First-principles data

Task: estimate the r²SCAN result for monoclinic Mo2O8Zr in C2/c, no. 15 (-0.8% uniaxial strain along [010]).
Answer: lattice constant a 11.53 Å, lattice constant b 7.856 Å, lattice constant c 7.482 Å, density 4.766 g/cm³, mean distance to the nearest neighbour 1.827 Å and shortest distance from Mo to its first shell of neighbours 1.682 Å
Measurements on Mo2O8Zr (C2/c) find a = 11.424, b = 7.93, c = 7.461 Å (single crystal, 293 K, single-crystal X-ray diffraction, on the paper's own axes). Measurements on unstrained Mo2O8Zr (monoclinic, C2/c) find a density of 4.771 g/cm³ (powder, X-ray density, X-ray diffraction).

Task: estimate the r²SCAN result for monoclinic In2N4ScY in C2/m, no. 12 (-1.2% biaxial strain in the (001) plane).
Answer: lattice constant a 10.64 Å, lattice constant b 3.296 Å, lattice constant c 5.845 Å, density 6.894 g/cm³, mean distance to the nearest neighbour 2.284 Å and shortest distance from In to its first shell of neighbours 2.280 Å

Q: What does r²SCAN give for trigonal ordered Ba0.5Ca0.5AuAg in P-3m1, no. 164 (at 4 GPa)?
A: The lattice constant a is 4.721 Å, the lattice constant c is 7.456 Å, the density is 9.080 g/cm³, the mean distance to the nearest neighbour is 2.916 Å, the shortest distance from Ba to its first shell of neighbours is 3.475 Å and the longest distance from Ba to its first shell of neighbours is 3.728 Å.

Q: What does r²SCAN give for RbK2I3 in P-3m1?
A: The lattice constant a is 5.084 Å, the lattice constant c is 12.48 Å, the density is 3.236 g/cm³ and the mean distance to the nearest neighbour is 3.579 Å.

Task: estimate the GGA-PBEsol result for tetragonal AlMoV2 in P42/mmc, no. 131.
Answer: lattice constant a 4.762 Å, lattice constant c 4.920 Å, density 6.692 g/cm³ and mean distance to the nearest neighbour 2.449 Å

Q: What does r²SCAN give for orthorhombic Al2PbPtSr in Fmm2, no. 42?
A: The lattice constant a is 6.239 Å, the lattice constant b is 6.251 Å, the lattice constant c is 11.76 Å, the density is 7.877 g/cm³, the mean distance to the nearest neighbour is 2.728 Å and the mean distance from Sr to its 16 nearest neighbours is 3.557 Å.

Task: estimate the HSE06 result for Ag2ZnSiS4 in Pc (-2% uniaxial strain along [001]).
Answer: lattice constant a 6.424 Å, lattice constant b 6.651 Å, lattice constant c 10.00 Å, density 4.319 g/cm³, mean distance to the nearest neighbour 2.261 Å and shortest distance from Ag to its first shell of neighbours 2.531 Å
Experimentally, unstrained Ag2ZnSiS4 (monoclinic, Pc) has a density of 4.366 g/cm³ (calculated from X-ray cell).

Q: What does r²SCAN give for tetragonal AuRu2Y3 in P4/mmm, no. 123?
A: The lattice constant a is 3.449 Å, the lattice constant c is 10.44 Å, the density is 8.906 g/cm³, the mean distance to the nearest neighbour is 2.954 Å and the mean distance from Au to its 14 nearest neighbours is 3.250 Å.

Q: What does r²SCAN give for InSbS3 in Pnma?
A: The lattice constant a is 9.415 Å, the lattice constant b is 3.839 Å, the lattice constant c is 13.58 Å, the density is 4.502 g/cm³, the mean distance to the nearest neighbour is 2.537 Å and the mean distance from Sb to its 3 nearest neighbours is 2.542 Å.
Experiment gives it a = 9.3, b = 3.816, c = 13.348 Å (cell quoted from ICSD 300207, on the paper's own axes).

Q: What does r²SCAN give for CaYS2 in P63/mmc?
A: The lattice constant a is 3.908 Å, the lattice constant c is 13.36 Å, the density is 3.630 g/cm³ and the mean distance to the nearest neighbour is 2.787 Å.

Q: What does r²SCAN+D3(BJ) give for HfSeTe in P3m1 (+1.2% uniaxial strain along [11-20])?
A: The lattice constant a is 3.860 Å, the lattice constant c is 19.50 Å, the density is 7.569 g/cm³, the mean distance to the nearest neighbour is 2.760 Å, the shortest distance from Te to its first shell of neighbours is 2.857 Å and the longest distance from Te to its first shell of neighbours is 2.887 Å.

Q: What does r²SCAN give for tetragonal CoPt4 in I4/mmm, no. 139?
A: The lattice constant a is 2.731 Å, the lattice constant c is 19.47 Å, the density is 19.19 g/cm³, the mean distance to the nearest neighbour is 2.669 Å and the mean distance from Co to its 12 nearest neighbours is 2.663 Å.